DFT results

| Crystal | Space group | Case | Functional | Remark | Result | lab value |
|---|---|---|---|---|---|---|
| CaWO₄ (calcium tungstate) | P2/c | biaxially strained by +0.8% in the (100) plane | GGA-PBEsol | without LO-TO splitting | highest Γ-point phonon frequency 889 cm^-1 | unstrained CaWO4 (scheelite, I41/a): highest zone-centre phonon = 912 cm⁻¹ (quoted from earlier observation) |
| ZnLi₂Si | F4̄3m | - | GW (G0W0 from HSE06) | - | calculated E_g^dir 1.774 eV | - |